According to DFT (PBE), TiRuSb (F-43m) (on the lattice of TiNiSb) has a calculated band gap of 0.00 eV.

According to DFT (PBE), a 2D slab of Bi₂Te₂S has a hole mass (harmonic mean over directions) of 0.350 m_e.

At the PBE+D3(BJ) level, wurtzite InN (P63mc) (+1.5% shear strain between [11-20] and [0001]) shows a lowest optical phonon at the zone centre (negative if imaginary) of 79.61 cm⁻¹.

At the CHGNet 0.3.0+D3(BJ) (machine-learned potential) level, orthorhombic ordered Ta₀.₂₅Nb₀.₇₅N (Pmm2) (under uniaxial strain of -1.5% in the [010] direction) shows an energy relative to the unstrained cell of 3.254 meV/atom and a uniaxial stress, positive in tension of -6.597 GPa.

According to r2SCAN meta-GGA, monoclinic ordered InGa₀.₅Al₀.₅O₃ (Cm) ((001)-plane biaxial strain: -2%) has a calculated band gap of 2.09 eV.

At the Stillinger-Weber (force field) level, ZnS (P3m1) (+0.8% uniaxial strain along [1-100]) shows a volume of 19.8 Å³/atom. In experiments on unstrained ZnS (16-layer polytype, P63mc), the volume is 19.78 Å³/atom (diffraction).

According to DFT (PBE), cubic VFeCoGe (F4̄3m) (under uniaxial strain of -2.25% in the [111] direction) has a density of states within about 0.2 eV of the Fermi level of 0.501 states/eV per atom, a mean Fermi velocity of 1.927 10⁵ m/s, a spin polarisation near the Fermi level of 83.33 %, a largest spin moment on one atom of 1.076 μB, an energy relative to the unstrained cell of 5.909 meV/atom and a uniaxial stress, positive in tension of -7.026 GPa.

According to PET-OMat-S (machine-learned potential), a sheet of CrTe2 (+1.6% uniaxial strain along a shortest lattice vector, other dimensions held) has an energy relative to the unstrained cell of 1.205 meV/atom and a uniaxial stress, positive in tension of 0.632 N/m.